Nb5Mo (space group Cmmm, orthorhombic), -3.6% uniaxial strain along [010], other dimensions held by MACE-MPA-0 (machine-learned potential) (remark: without LO-TO splitting) -> top optical phonon 244 cm⁻¹
MgPt6Pd (space group Fm-3m, cubic) by DFT (PBEsol) (remark: without LO-TO splitting) -> top optical phonon 285 cm⁻¹
Mg2PH (space group R-3m, rhombohedral) by DFT-LDA (remark: without LO-TO splitting) -> top optical phonon 715 cm⁻¹
tetragonal AgO by r2SCAN meta-GGA (remark: without LO-TO splitting) -> top optical phonon 552 cm⁻¹
LaAuOS (space group Cmme, orthorhombic) by vdW-DF2 (remark: without LO-TO splitting) -> top optical phonon 415 cm⁻¹
Zr5Ru3 (space group P4/mmm, tetragonal), -1.5% uniaxial strain along [110] by DFT (PBEsol) (remark: without LO-TO splitting) -> top optical phonon 247 cm⁻¹
ordered Ta2W0.5Mo0.5Ru (space group Amm2, orthorhombic) by PET-OMAD-S (machine-learned potential) (remark: without LO-TO splitting) -> top optical phonon 245 cm⁻¹
Ag2CuSbS4 (space group I-4) by DFT (PBEsol) (remark: without LO-TO splitting) -> top optical phonon 320 cm⁻¹
InGa4BSb6 (space group P3m1, trigonal) by r2SCAN meta-GGA (remark: without LO-TO splitting) -> top optical phonon 548 cm⁻¹
TaWSe3Te (space group P3m1, trigonal), +4.5% shear strain between [0001] and [1-100] by r2SCAN+D3(BJ) (remark: without LO-TO splitting) -> top optical phonon 294 cm⁻¹
ordered Cd0.6Hg0.4S0.2Te0.8 (space group R3m, rhombohedral) by DFT (PBEsol) (remark: without LO-TO splitting) -> top optical phonon 242 cm⁻¹
PtPb3SeTe3 (space group R3m) by GFN1-xTB (tight binding) (remark: doubtful: it relaxed to a cell whose proportions differ from the given one's by over 8%; without LO-TO splitting) -> top optical phonon 171 cm⁻¹
Sc2NiIn (space group P4/mmm, tetragonal) by HSE06 hybrid DFT (remark: without LO-TO splitting) -> top optical phonon 247 cm⁻¹
ordered AlP0.5Sb0.5 (space group R3m, rhombohedral) by MACE-MPA-0 (machine-learned potential) (remark: without LO-TO splitting) -> top optical phonon 416 cm⁻¹
ScRh2In (space group Fm-3m, cubic) by r2SCAN meta-GGA (remark: without LO-TO splitting) -> top optical phonon 234 cm⁻¹
hexagonal GaTe (space group P63/mmc, hexagonal), -1.2% uniaxial strain along [1-100] by r2SCAN+D3(BJ) (remark: without LO-TO splitting) -> top optical phonon 290 cm⁻¹ [lab value: GaTe (P63/mmc): highest zone-centre phonon = 287 cm⁻¹ (by Raman spectroscopy, on a film)]